Within PBEsol, Mg6Sb3As (R-3m) is found to have a shear modulus (Hill average) of 24.14 GPa, a Young's modulus (Hill average) of 61.07 GPa, a highest zone-centre vibration of the computed cell of 315.7 cm⁻¹, a Poisson's ratio (Hill average) of 0.265, a longitudinal speed of sound in a polycrystal of 4.606 km/s and a transverse speed of sound in a polycrystal of 2.604 km/s. Within MEAM (force field), CoMnNi (P3m1, trigonal) is found to have a shear modulus (Hill average) of 69.65 GPa, a Young's modulus (Hill average) of 185.3 GPa, an elastic constant C11 of 291.2 GPa, an elastic constant C12 of 131.9 GPa, an elastic constant C13 of 124.8 GPa and an elastic constant C33 of 291.2 GPa. As measured, AsB (F-43m) has a shear modulus of 128 GPa (cubic), a Young's modulus of 388 GPa (cubic, single crystal), a C11 of 285 GPa (cubic, single crystal, 298 K), a C12 of 79.5 GPa (zinc blende, single crystal, from C11 and literature bulk modulus), a C44 of 149 GPa (cubic, single crystal, 298 K) and a Poisson's ratio of 0.22 (cubic). Within PBE, zinc-blende AsB is found to have a shear modulus (Hill average) of 124.9 GPa, a Young's modulus (Hill average) of 284.8 GPa, an elastic constant C11 of 266.3 GPa, an elastic constant C12 of 64.73 GPa, an elastic constant C44 of 144.1 GPa and a Poisson's ratio (Hill average) of 0.140. GeHfO4 (P2/c, monoclinic) was studied in MACE-MPA-0 (machine-learned potential), where its shear modulus (Hill average) equals 56.30 GPa, its Young's modulus (Hill average) equals 151.7 GPa, its highest zone-centre vibration of the computed cell equals 783.8 cm⁻¹, its Poisson's ratio (Hill average) equals 0.347, its longitudinal speed of sound in a polycrystal equals 5.854 km/s and its transverse speed of sound in a polycrystal equals 2.834 km/s.